Calculated properties

Task: estimate the AM05 result for alpha-quartz SiO2 in P3221.
Answer: calculated Eg^dir 6.033 eV
Experiment gives SiO2 (P42/mnm) an optical gap of 8.75 eV (single crystal, 290 K, optical absorption threshold).

Q: What does PBE+U give for BaSrTi₂O₆ in #225?
A: The calculated Eg^dir is 2.189 eV.
Measurements on BaSrTi2O6 (alloy, Pm-3m) find a smallest direct gap of 3.96 eV (film, optical transmittance).

Q: What does HSE06 give for Cu₂Se in #224?
A: The calculated Eg^dir is 2.978 eV.
Experiment gives Cu2Se (fluorite, Fm-3m) a band gap of 1.2 eV (300 K, direct, uncertain).

Task: estimate the GFN1-xTB (tight binding) result for SiC in P3m1 (+2.4% biaxial strain in the (10-10) plane, other dimensions held).
Answer: calculated Eg^dir 2.879 eV
In the lab, unstrained SiC (3C, F-43m) shows a smallest direct gap of 6.0 eV (298 K).

Q: What does HSE06 give for an ultrathin sheet of ZrSn₃S₈ (biaxial strain ε∥ = -1.2%)?
A: The calculated Eg^dir is 2.119 eV.

Task: estimate the HSE06 result for cubic perovskite PbHfO₃.
Answer: calculated Eg^dir 3.531 eV
Measurements on PbHfO3 (perovskite, Pbam) find a band gap of 3.4 eV (optical measurement).

Task: estimate the GFN1-xTB (tight binding) result for TiO₂ in #137 (P = 7.5 GPa).
Answer: calculated Eg^dir 2.117 eV
As measured, TiO2 (anatase, I41/amd) at ambient pressure has a smallest direct gap of 3.5 eV.

Task: estimate the PBEsol result for zinc-blende ZnO (uniaxially strained by +0.8% along [111]).
Answer: calculated Eg^dir 0.540 eV
When unstrained ZnO (zinc blende, F-43m) is measured, the band gap is 3.27 eV.